PBEsol+DMFT run on W2RuPt in Cmmm finished: max. long-lived d moment (PM state) = 0.039 μ_B, maximum short-time (τ = 0) d-shell moment = 1.517 μ_B, QP mass enhancement = 1.047
r2SCAN+D3(BJ)-ATM run on O4 Rb2 Te1 in I-42m finished: wavenumber of the lowest-lying optical phonon at the Brillouin zone centre (negative if imaginary) = 40.71 cm^-1, mean high-frequency relative permittivity = 2.029, n∞ (orientational average) = 1.425, birefringence Δn (ne − no) = -0.009
DFT (LDA) run on In1 Ni4 Sb1 in C2/m finished: volume per atom = 13 Å^3/atom
hybrid DFT (HSE06) run on Co5 Ge4 Ni1 Pt2 in Fmm2 (remark: doubtful: the cell isn't fully relaxed) finished: volume per atom = 14 Å^3/atom
DFT (LDA) run on Br1 Co1 F1 in P21/m finished: maximum local spin moment = 2.571 μ_B
RS-DDH run on O6 Sc2 Zn3 in R3m finished: calculated lowest direct bandgap = 4.412 eV
DFT (r2SCAN) run on O3 Pb2 in P21/c, under 16 GPa finished: ε(0) = 27; vs experimental value: O3 Pb2 (P21/c) at ambient pressure: static permittivity = 15 (powder, 300 K, dielectric measurement)
WC run on Al2 As1 Ga2 N2 P1 in Fmm2 finished: enthalpy of formation = -0.5 eV atom⁻¹